Calculated properties

DFT-PBEsol gives tetragonal HfSF$_2$ (P4/mmm, tetragonal) a volume per atom of 20.5 Å³ per atom. DFT-PBEsol gives cubic K$_2$AgInF$_6$ (Fm$\bar{3}$m, cubic) a volume per atom of 17.3 Å³ per atom. DFT-r2SCAN predicts that NaFeO2 (C2/m) (+2% uniaxial strain along [001]) has a volume per atom of 10.6 Å³ per atom. Experiment gives unstrained NaFeO2 (Pna21) a volume of 13.60 Å³/atom (diffraction). MEAM (force field) predicts that MnFeCo6 (Fm-3m) has a volume per atom of 11.2 Å³ per atom. Stillinger-Weber (force field) predicts that rhombohedral CdZn$_4$Se$_5$ (R3m, rhombohedral) ((0001)-plane biaxial strain: -1%) has a volume per atom of 23.4 Å³ per atom. DFT-PBE gives anatase-type ZrO$_2$ (+1% strain applied along the [001] axis) a volume per atom of 14.7 Å³ per atom. Measurements on unstrained ZrO2 (P21/c) find a volume of 11.73 Å³/atom (298 K, diffraction). PET-MAD-S 1.6 (machine-learned potential) predicts that Cd3Se2Te (P3m1) (+0.75% uniaxial strain along [0001]) has a volume per atom of 31.0 Å³ per atom. PET-OMat-S (machine-learned potential) gives Ti2TaPd3Ge3 (Amm2) a volume per atom of 15.9 Å³ per atom. optB88-vdW gives W2SSe3 (P21/m) a volume per atom of 20.8 Å³ per atom. DFT-PBE gives rhombohedral CaAl$_2$TiO$_6$ (R32, rhombohedral) a volume per atom of 9.9 Å³ per atom. DFT-PBE predicts that Ge2Sb2Se5 (Cm) has a volume per atom of 27.6 Å³ per atom. DFT-PBE predicts that orthorhombic Y$_3$Pt$_2$Ga$_9$ (Immm, orthorhombic) ((100)-plane biaxial strain: +1%) has a volume per atom of 19.0 Å³ per atom. PBE+U predicts that orthorhombic GdPtTl (Pnma, orthorhombic) has a volume per atom of 23.5 Å³ per atom. DFT-r2SCAN gives Hg4SSeTe2 (P3m1) a volume per atom of 31.7 Å³ per atom. PET-OMAD-S (machine-learned potential) predicts that rocksalt MgS (Fm$\bar{3}$m, cubic) has a volume per atom of 17.4 Å³ per atom. Experimentally, it has a volume of 17.61 Å³/atom (diffraction). EAM (force field) predicts that orthorhombic CoCu (Cmmm, orthorhombic) has a volume per atom of 11.4 Å³ per atom. r²SCAN+rVV10 gives NaCrO2 (C2/m) a volume per atom of 10.0 Å³ per atom. DFT-r2SCAN gives perovskite CdVO$_3$ (Pnma, orthorhombic) a volume per atom of 10.6 Å³ per atom. MACE-MPA-0 (machine-learned potential) predicts that tetragonal Pr$_2$CuO$_4$ (I4/mmm, tetragonal) has a volume per atom of 14.3 Å³ per atom. Measurements on Pr2CuO4 (I4/mmm) find a volume of 13.69 Å³/atom (diffraction). DFT-r2SCAN predicts that MnP-type IrSi (at 10 gigapascals) has a volume per atom of 13.6 Å³ per atom. As measured, IrSi (Pnma) at ambient pressure has a volume of 13.99 Å³/atom (diffraction). DFT-PBEsol predicts that beta-Ga$_2$O$_3$ ((001)-plane biaxial strain: +2.4%) has a volume per atom of 10.9 Å³ per atom. As measured, unstrained Ga2O3 (C2/m) has a volume of 10.44 Å³/atom (273 K, diffraction). DFT-PBEsol predicts that tetragonal CaCdF$_4$ (P4/mmm, tetragonal) has a volume per atom of 13.2 Å³ per atom. PET-OMat-S (machine-learned potential) gives hexagonal-diamond Ge (P63/mmc) a volume per atom of 24.0 Å³ per atom. In the lab, Ge (Fd-3m) shows a volume of 22.63 Å³/atom (298 K, diffraction). DFT-PBEsol gives PbLa2ZrO6 (P21/c) a volume per atom of 15.9 Å³ per atom.